Calculated properties

At the vdW-DF-cx level, Ni3Sn4 in C2/m shows an isotropic shear modulus of 53.4 GPa, an isotropic Young's modulus of 138 GPa, an isotropic Poisson's ratio of 0.294, an elastic constant C11 of 197 GPa, an elastic constant C12 of 74.1 GPa and an elastic constant C13 of 69.1 GPa. Experimentally, it has a shear modulus of 50 GPa (293 K, from Young's modulus and Poisson's ratio measured in compression), a Young's modulus of 118.4 GPa (polycrystal, ultrasonic pulse-echo) and a Poisson's ratio of 0.33 (monoclinic).

According to HSE06 hybrid DFT, antimony selenoiodide in Pnma (remark: without LO-TO splitting) has a highest zone-center phonon frequency of 231 cm-1. In the lab, SbSeI (Pnma) shows a highest zone-centre phonon of 206 cm⁻¹ (film, Raman scattering).

At the r2SCAN+D3 level, Rb4Ge(P2S6)2 in C2/c shows a calculated least direct gap of 2.50 eV.

According to HSEsol, Zn3In2S6 in P3m1 has a calculated least direct gap of 0.88 eV. Experimentally, it has a band gap of 2.8 eV (optical absorption).

According to B3LYP, pyrochlore Y2Ti2O7 in Fd-3m has an elastic constant C33 of 357 GPa, an elastic constant C44 of 100 GPa and an elastic constant C66 of 100 GPa. In experiments on Y2Ti2O7 (Fd-3m), the C44 is 97.18 GPa (single crystal, resonant ultrasound spectroscopy).

At the r2SCAN+D3 level, ZrSnS3 in Pnma shows a lattice constant a of 9.307 Å, a lattice constant b of 3.726 Å and a lattice constant c of 13.804 Å. Experiment gives it a = 9.188, b = 3.717, c = 13.839 Å (295 K, diffraction, on the paper's own axes).

According to rVV10, layered perovskite lanthanum dititanate in P2_1 has a lattice constant a of 7.846 Å, a lattice constant b of 5.623 Å, a lattice constant c of 13.204 Å and a cell angle β of 98.59 degrees. In the lab, it shows a = 7.809, b = 5.546, c = 13.014 Å (powder diffraction, on the paper's own axes).

At the revPBE level, alpha-Li2IrO3 in C2/m shows a lattice constant a of 5.383 Å, a lattice constant b of 8.557 Å, a lattice constant c of 5.292 Å and a cell angle β of 110.77 degrees. As measured, it has a = 5.175, b = 8.936, c = 5.119 Å (single crystal, 295 K, single-crystal X-ray diffraction, on the paper's own axes).